First-principles data

DFT-PBEsol gives Mg₅RhZn intermetallic (P4/mmm) a volume of 19.4 Å³ per atom.

DFT-PBEsol predicts that CaAg₂ intermetallic (Imma) (+2% biaxial strain in the (001) plane) has a volume of 22.7 Å³ per atom. When unstrained CaAg2 (Imma) is measured, the volume is 23.05 Å³/atom (diffraction).

DFT-PBEsol predicts that Co3PdNi4 (C2/m) has a volume of 11.0 Å³ per atom.

DFT-PBEsol gives strontium copper palladium phosphide (Sr₂CuPd₃P₄) (P4̄m2) a volume of 17.5 Å³ per atom.